{"compound": "CrTi₅MoN₇", "space_group": "R3m", "method": "PET-OMat-S (machine-learned potential)", "formation energy [eV/atom]": -1.37}
{"compound": "Al₄NbGa₃", "space_group": "I4/mmm", "method": "PET-OMat-S (machine-learned potential)", "remark": "without LO-TO splitting", "highest zone-center phonon frequency [cm-1]": 276}
{"compound": "Ba₃Al₂Ge₂", "space_group": "Immm", "method": "DFT (PBEsol)", "lowest optical phonon at the zone centre (negative if imaginary) [cm⁻¹]": 49.62}
{"compound": "Ca₃NiMnO₆", "space_group": "R3̄c", "method": "DFT (PBEsol)", "remark": "not the ground state", "largest spin moment on one atom [μB]": 2.590, "experimental value": "ordered moment 2.2 μB (for Mn, neutron powder diffraction)"}
{"compound": "Au₂CdTe₂", "space_group": "P2₁/m", "system": "in the unit cell of In₂CdTe₂", "method": "DFT (LDA)", "density of states within about 0.2 eV of the Fermi level [states/eV per atom]": 0.705}
{"compound": "La₂Au₃Al₄Ge", "space_group": "P4̄m2", "system": "uniaxial strain ∥ [100]: -3%, transverse dimensions constant", "method": "vdW-DF-cx", "density of states within about 0.2 eV of the Fermi level [states/eV per atom]": 0.375}
{"compound": "calcium ferrite-type CaAl₂O₄", "system": "-3% equibiaxial strain in (001)", "method": "DFT (r2SCAN)", "longest distance from O to its first shell of neighbours [Å]": 2.004, "strain normal to the (001) plane [%]": 1.983}
{"compound": "MgLi₅", "space_group": "P6̄2m", "method": "DFT (r2SCAN)", "density [g/cm³]": 0.806, "mean distance to the nearest neighbour [Å]": 3.043, "lattice constant a [Å]": 5.285, "lattice constant c [Å]": 5.028, "mean distance from the Li site to its 12 nearest neighbours [Å]": 3.059}
{"compound": "Al₄GaNP₄", "space_group": "Imm2", "system": "uniaxial strain ∥ [001]: +2%, transverse dimensions constant", "method": "DFT (PBEsol)", "hole mass (harmonic mean over directions) [m_e]": 0.428, "energy relative to the unstrained cell [meV/atom]": 2.850, "uniaxial stress, positive in tension [GPa]": 2.620}
{"compound": "Fe₄CoGa₅", "space_group": "P4/mmm", "method": "DFT (PBEsol)", "formation energy [eV/atom]": -0.19}
{"compound": "CaCu2As2", "space_group": "P4/nmm", "method": "SevenNet-0 (machine-learned potential)", "elastic constant C44 [GPa]": 9.20, "Poisson's ratio (Hill average)": 0.426, "longitudinal speed of sound in a polycrystal [km/s]": 4.123, "transverse speed of sound in a polycrystal [km/s]": 1.479, "elastic Debye temperature [K]": 191.0}
{"compound": "Ba₂Cu₂CoO₂Se₂", "space_group": "I4/mmm", "method": "DFT (PBEsol)", "remark": "without LO-TO splitting", "highest zone-center phonon frequency [cm-1]": 445}
{"compound": "Ta2ZnBr6", "space_group": "C2/m", "method": "vdW-DF-cx", "density of states within about 0.2 eV of the Fermi level [states/eV per atom]": 0.258}
{"compound": "Sr₃Ca₃SeTeS₄", "space_group": "C2", "method": "hybrid DFT (HSE06)", "formation energy [eV/atom]": -2.18}
{"compound": "TiNiAgAl", "space_group": "F4̄3m", "method": "HSE12s", "lowest optical phonon at the zone centre (negative if imaginary) [cm⁻¹]": 157.3}
{"compound": "silicon(IV) oxide", "space_group": "I4₁/amd", "method": "DFT (r2SCAN)", "remark": "without LO-TO splitting", "highest zone-center phonon frequency [cm-1]": 1259, "experimental value": "SiO2 (rutile (stishovite), P42/mnm): highest zone-centre phonon 967 cm⁻¹ (Raman scattering)"}